Calculated properties

InTaO4 (space group Pnc2)
functional: DFT-r2SCAN
bulk modulus B: 182 GPa
measured: InTaO4 (wolframite, P2/c): bulk modulus = 179 GPa

In4IrPdSr2 (space group #38)
functional: DFT-r2SCAN
bulk modulus B: 56 GPa

CoSc2Si2 (space group #12)
functional: DFT-r2SCAN
bulk modulus B: 121 GPa

BaTe2 (space group #62)
functional: r²SCAN+rVV10
bulk modulus B: 37 GPa

CoO4PdZn (space group #74)
functional: r²SCAN+U
bulk modulus B: 170 GPa

LaSb3Sr3 (space group #9)
functional: r²SCAN+rVV10
bulk modulus B: 41 GPa

MgAuGa2 (space group Cmcm)
functional: DFT-r2SCAN
bulk modulus B: 86 GPa

Fe3InO12Sr4 (space group #229)
functional: r²SCAN+U
bulk modulus B: 155 GPa

BaMn2O5Sr (space group #123)
functional: r²SCAN+U
bulk modulus B: 132 GPa

Ga3Mn2 (space group #83)
functional: DFT-r2SCAN
bulk modulus B: 90 GPa

Sc2Nb3C4 (space group C2/m)
functional: DFT-r2SCAN
bulk modulus B: 200 GPa

BaB4O7 (space group Pmn21)
functional: DFT-r2SCAN
bulk modulus B: 169 GPa

Mg4Co2In5 (space group P2/m)
functional: DFT-r2SCAN
bulk modulus B: 55 GPa

Mg7Y3 (space group #12)
functional: DFT-r2SCAN
bulk modulus B: 42 GPa

AuMg2Sn (space group #123)
functional: DFT-r2SCAN
bulk modulus B: 61 GPa

AuGa (space group #62)
functional: DFT-r2SCAN
bulk modulus B: 100 GPa

CrAsTe (space group P213)
functional: DFT-r2SCAN
bulk modulus B: 77 GPa

Al2O3 (space group #148)
functional: DFT-r2SCAN
bulk modulus B: 210 GPa
measured: Al2O3 (R-3c): bulk modulus = 253.5 GPa (295 K, Voigt-Reuss-Hill average of measured elastic constants)

Br11Nb4Rb (space group #51)
functional: r²SCAN+rVV10
bulk modulus B: 30 GPa

PbBi6PtI12 (space group R-3)
functional: r²SCAN+rVV10
bulk modulus B: 14 GPa

Ag5Mg4Sn (space group #123)
functional: DFT-r2SCAN
bulk modulus B: 72 GPa

As4Mn (space group #12)
functional: DFT-r2SCAN
bulk modulus B: 40 GPa

Sr2MgIn2 (space group C2/m)
functional: DFT-r2SCAN
bulk modulus B: 32 GPa

B2Os3U (space group #191)
functional: DFT-r2SCAN
bulk modulus B: 294 GPa

Hf3InV8 (space group #160)
functional: DFT-r2SCAN
bulk modulus B: 112 GPa

CuNiO7P2 (space group #5)
functional: r²SCAN+U
bulk modulus B: 133 GPa

C4K3N4O2Tc (space group #2)
functional: DFT-r2SCAN
bulk modulus B: 21 GPa

C6H6N4S4 (space group #15)
functional: r²SCAN+rVV10
bulk modulus B: 12 GPa

filled skutterudite Fe4P12Sm
functional: DFT-r2SCAN
bulk modulus B: 166 GPa

CaO2SSn (space group #99)
functional: DFT-r2SCAN
bulk modulus B: 96 GPa

CaPbPd (space group #62)
functional: DFT-r2SCAN
bulk modulus B: 65 GPa

GeHfPd (space group #11)
functional: DFT-r2SCAN
bulk modulus B: 169 GPa